{"compound": "In3P2As", "space_group": "I-4m2", "method": "MACE-MPA-0 (machine-learned potential)", "elastic constant C44 [GPa]": 35.62, "ν (Hill average)": 0.320, "empirical-model Hv [GPa]": 3.948, "longitudinal wave speed cL in a polycrystal [km/s]": 4.524, "shear sound speed (polycrystalline) [km/s]": 2.328, "Debye characteristic temperature from elastic data [K]": 256.8}
{"compound": "ordered In₁.₅Al₀.₅O₃", "space_group": "No. 146", "method": "DFT (PBEsol)", "lattice parameter along the a axis [Å]": 5.332, "c-axis length [Å]": 14.06, "density ρ [g/cm^3]": 6.724, "average distance from each atom to its closest neighbor [Å]": 1.996, "smallest first-neighbour distance of oxygen [Å]": 1.918, "distance from oxygen to the furthest atom in its first coordination sphere [Å]": 2.273}
{"compound": "Cs₂TeSe₂", "space_group": "No. 36", "method": "GLLB-SC", "direction-averaged hole mass mh (harmonic mean) [m₀]": 2.302}
{"compound": "Al₃Cu", "space_group": "No. 166", "system": "+1.5% biaxial (112̄0) strain at constant perpendicular cell length", "method": "DFT (PBE)", "N(E) within ~0.2 eV of EF [states/eV per atom]": 0.360, "energy difference ΔE with respect to the unstrained lattice [meV/atom]": 3.542}
{"compound": "SnGe7", "space_group": "P3m1", "system": "+3% biaxial strain in the (0001) plane", "method": "GFN1-xTB (tight binding)", "computed band gap Eg [eV]": 0.00, "measured": "SnGe7 (alloy, Fd-3m): band gap 0.44 eV (film, 295 K, micro-photoluminescence peak of the direct band-edge emission)"}
{"compound": "ordered Si₀.₅Ge₀.₅", "space_group": "No. 44", "system": "+1% biaxial (010) strain at constant perpendicular cell length", "method": "GFN1-xTB (tight binding)", "computed minimum direct energy gap [eV]": 0.291}
{"compound": "WSi₃O₈", "space_group": "No. 5", "system": "+2% [001] uniaxial strain", "method": "DFT (PBEsol)", "energy difference ΔE with respect to the unstrained lattice [meV/atom]": 1.279, "uniaxial stress σ (positive in tension) [GPa]": 1.548}
{"compound": "PbTiO3", "space_group": "Pm-3m", "system": "at 5 GPa", "method": "SevenNet-l3i5 (machine-learned potential)", "cell volume per atom [Å³ per atom]": 12.2, "measured": "PbTiO3 (P4mm) at ambient pressure: volume 12.66 Å³/atom (90 K, diffraction)"}
{"compound": "TaWSSe3", "space_group": "P3m1", "system": "+0.75% biaxial strain in the (0001) plane", "method": "PBE+D3(BJ)", "strain perpendicular to the (0001) plane [%]": -0.196}
{"compound": "PtHfSe₄", "space_group": "No. 10", "method": "PET-OMat-S+D3(BJ) (machine-learned potential)", "cell volume per atom [Å³ per atom]": 22.7}
{"compound": "Mo₂TiSiC₄", "space_group": "No. 156", "system": "P3m1 site ordering, fraction of unlike pairs = 30%", "method": "r2SCAN meta-GGA", "density ρ [g/cm^3]": 5.353, "average distance from each atom to its closest neighbor [Å]": 1.965, "lattice parameter along the a axis [Å]": 3.198, "c-axis length [Å]": 22.13}
{"compound": "GaInS₃", "space_group": "No. 12", "method": "DFT (PBEsol)", "lattice parameter along the a axis [Å]": 15.52, "b-axis lattice constant [Å]": 3.795, "c-axis length [Å]": 7.326, "density ρ [g/cm^3]": 4.439, "average distance from each atom to its closest neighbor [Å]": 2.424, "∠(a, c) of the conventional cell [°]": 103.2}
{"compound": "Ti₂Zr₂HfN₅", "space_group": "No. 166", "system": "-1.6% equibiaxial strain in (0001)", "method": "DFT (PBEsol)", "N(E) within ~0.2 eV of EF [states/eV per atom]": 0.370, "energy difference ΔE with respect to the unstrained lattice [meV/atom]": 8.956, "direction-averaged in-plane stress σip (positive for tension) [GPa]": -8.270}
{"compound": "ordered Mg₀.₅Zn₀.₅O", "space_group": "No. 8", "method": "rigid-ion Morse (force field)", "lowest ω_opt(Γ) (< 0 if imaginary) [1/cm]": 120.9}
{"compound": "TiVCN", "space_group": "No. 160", "system": "+1.2% [0001] uniaxial strain", "method": "DFT (PBEsol)", "N(E) within ~0.2 eV of EF [states/eV per atom]": 0.410, "average electron speed at the Fermi level [10⁵ m/s]": 4.323, "energy difference ΔE with respect to the unstrained lattice [meV/atom]": 1.886, "uniaxial stress σ (positive in tension) [GPa]": 5.787}
{"compound": "HfCo2NiSi4", "space_group": "Pm", "system": "on the lattice of HfCo2PdSi4", "method": "r2SCAN meta-GGA", "net spin moment [μ_B/atom]": 0.10}
{"compound": "cubic rubidium hexaiodoplatinate", "method": "rSCAN", "remark": "doubtful", "direction-averaged hole mass mh (harmonic mean) [m₀]": 0.891}
{"compound": "Mo₂W", "space_group": "No. 69", "method": "EAM (force field)", "cell volume per atom [Å³ per atom]": 15.8}
{"compound": "Ga₂InScS₆", "space_group": "No. 164", "method": "DFT (PBE)", "formation energy per atom [eV atom⁻¹]": -0.79}
{"compound": "YNa₂Te₂F", "space_group": "No. 65", "method": "PET-MAD-S 1.6 (machine-learned potential)", "formation energy per atom [eV atom⁻¹]": -1.93}
{"compound": "Ta₂CN", "space_group": "No. 8", "method": "DFT (PBEsol)", "formation energy per atom [eV atom⁻¹]": -0.83}
{"compound": "Ru₆Ge₂Si", "space_group": "No. 174", "system": "+1% biaxial (0001) strain at constant perpendicular cell length", "method": "DFT (PBEsol)", "average distance from each atom to its closest neighbor [Å]": 2.425, "smallest first-neighbour distance of ruthenium [Å]": 2.339}
{"compound": "cubic sodium tantalate", "space_group": "No. 221", "system": "under +4.5% shear between [110] and [001]", "method": "GW (G0W0@PBE)", "computed minimum direct energy gap [eV]": 4.216, "measured": "unstrained NaTaO3 (orthorhombic perovskite, Pnma): band gap 4.0 eV"}
{"compound": "In₂LuLaO₆", "space_group": "No. 155", "method": "MACE-MPA-0 (machine-learned potential)", "lowest ω_opt(Γ) (< 0 if imaginary) [1/cm]": -173.8}
{"compound": "NbTaLiNaO₆", "space_group": "No. 5", "system": "-2% equibiaxial strain in (100)", "method": "HSE06@PBE", "computed minimum direct energy gap [eV]": 5.929}
{"compound": "CdPbS₂", "space_group": "No. 140", "system": "pressure: 1.5 GPa", "method": "DFT (PBE)", "cell volume per atom [Å³ per atom]": 22.6}
{"compound": "Sb₂B₃N₅", "space_group": "No. 160", "system": "+2% [0001] uniaxial strain", "method": "DFT (PBEsol)", "lattice parameter along the a axis [Å]": 2.837, "c-axis length [Å]": 41.43, "density ρ [g/cm^3]": 5.969, "average distance from each atom to its closest neighbor [Å]": 1.727, "smallest first-neighbour distance of boron [Å]": 1.507, "distance from boron to the furthest atom in its first coordination sphere [Å]": 1.715}
{"compound": "MgCd3Te4", "space_group": "Amm2", "method": "WC", "direction-averaged hole mass mh (harmonic mean) [m₀]": 0.203}
{"compound": "MoSTe", "system": "isolated sheet", "method": "HSE06@PBE", "remark": "doubtful", "electron affinity χ [eV]": 2.92}
{"compound": "MgKHBr₂", "space_group": "No. 47", "method": "DFT-LDA", "lowest ω_opt(Γ) (< 0 if imaginary) [1/cm]": 72.74}
{"compound": "NiAs-type MoN", "space_group": "P63/mmc", "system": "+2% uniaxial strain along [1-100]", "method": "DFT (PBE)", "lattice parameter along the a axis [Å]": 2.898, "c-axis length [Å]": 5.654, "density ρ [g/cm^3]": 8.997, "average distance from each atom to its closest neighbor [Å]": 2.180, "smallest first-neighbour distance of molybdenum [Å]": 2.180, "distance from molybdenum to the furthest atom in its first coordination sphere [Å]": 2.186, "measured": "unstrained MoN (hexagonal): density 9.18 g/cm³ (theoretical (full) density)"}
{"compound": "AuBr", "space_group": "P42/ncm", "system": "-2.4% biaxial strain in the (001) plane", "method": "r2SCAN+D3(BJ)", "direction-averaged hole mass mh (harmonic mean) [m₀]": 0.534, "energy difference ΔE with respect to the unstrained lattice [meV/atom]": 3.584, "direction-averaged in-plane stress σip (positive for tension) [GPa]": -0.923}